Simulation summary

compound, symmetry, system, functional, remark, result, measured
cubic Ti-Ir-Rh-Cd compound TiIrRhCd, #216, -, r²SCAN, -, density ρ 12.30 g/cm^3; average nearest-neighbor distance ⟨d_NN⟩ 2.713 Å; cell parameter a 6.265 Å; average nearest-neighbor distance at the 12-coordinate Cd site 2.853 Å, -
Ta2V3Ge, R-3m, -, r2SCAN+SOC, -, DOS within ~0.2 eV of E_F 0.931 states/eV per atom, -
cubic titanium gold nitride Ti3AuN, #221, +2% biaxial strain in the (001) plane, r²SCAN, -, net spin moment 0.21 μB/atom, -
2H-tantalum(IV) selenide, #194, +0.8% uniaxial strain along [1-100], rev-vdW-DF2, -, cell volume per atom 22.7 A^3/atom, unstrained TaSe2 (P63/mmc): volume 21.58 Å³/atom (diffraction)
orthorhombic Ir-Co-Al compound IrCo2Al3, #65, -, optB86b-vdW, -, DOS within ~0.2 eV of E_F 0.448 states/eV per atom, -
CaYNi2As2, P-3m1, -, MS2, doubtful: it includes the strain energy of another functional's geometry, formation energy from the elements -0.95 eV/atom, -
SnSiO4, I-4, -, HSE06, -, calculated lowest direct band-gap energy E_dir 5.434 eV, -
PbGe3Si6, Imm2, -, r²SCAN, without LO-TO splitting, top zone-centre optical mode 475 cm⁻¹, -
MgCd2Ti3Ru3Ir3, Imm2, -, r²SCAN, -, DOS within ~0.4 eV of E_F 0.732 states/eV per atom; ω_max(Γ) of the simulation cell 348.0 cm⁻¹; mixing enthalpy with respect to F-43m MgTiRuIr and F-43m CdTiRuIr -4.116 meV/atom, -
trigonal MgZn3Se3Te, #156, -, AM05, -, cell volume per atom 25.6 A^3/atom, -
tetragonal Sr-Pt-Zn-In compound SrPt2ZnIn, #119, -, PBEsol, -, softest optical mode frequency at q = 0 (negative if unstable) 75.96 cm⁻¹; basal-plane ρ_e-ph at 300 K 12.16 μΩ·cm; c-axis ρ_e-ph at 300 K 10.51 μΩ·cm; EPC constant λ 0.324; conduction-electron mean free path at 300 K 11.77 nm, -
tetragonal CuZnHgBS4, #82, -, BEEF-vdW, -, CBM effective mass 0.15 m_0, -
Hf2RhZn, P4/mmm, -, r2SCAN+SOC, -, cell volume per atom 17.4 A^3/atom, -
hexagonal Ti-Pd-Al compound TiPdAl, #194, -, vdW-DF3-opt1, -, DOS within ~0.2 eV of E_F 0.718 states/eV per atom, -
Hg3MgZn3Se7, P1, -, SOGGA, doubtful: it includes the strain energy of another functional's geometry, formation energy from the elements -0.49 eV/atom, -
LaAg3Ga, I4mm, -, PBEsol, -, formation energy from the elements -0.27 eV/atom, -
AuInS2, R-3m, -, r²SCAN, -, CBM effective mass 0.21 m_0, -
tetragonal Mg2SnSiAs4, #82, -, HSE06, -, cell volume per atom 25.4 A^3/atom, -
orthorhombic HfGeSi2O8, #71, -, MS0, -, calculated lowest direct band-gap energy E_dir 3.196 eV, -
Mg2AuGaSe4, I-42m, at 2 GPa, r2SCAN+D3(BJ), -, calculated energy band gap 1.54 eV, -
tetragonal copper silver antimonide CuAgSb, #129, -, PET-OMat-S (machine-learned potential), -, Hill shear modulus 23.29 GPa; Young's modulus (Voigt–Reuss–Hill average) 63.90 GPa; second-order elastic constant C11 100.2 GPa; second-order elastic constant C12 68.63 GPa; second-order elastic constant C13 70.66 GPa; second-order elastic constant C33 135.4 GPa, -
rhombohedral barium palladium hydride BaPdH6, #166, -, PBEsol, -, static ε_r 13.3, -
monoclinic NaSbS, #11, -, MACE-MPA-0 (machine-learned potential), without LO-TO splitting, top zone-centre optical mode 343 cm⁻¹, -
trigonal calcium magnesium phosphide CaMg2P2, #164, -, WC, -, directional harmonic mean hole mass ⟨1/m_h*⟩⁻¹ 0.344 m_0, -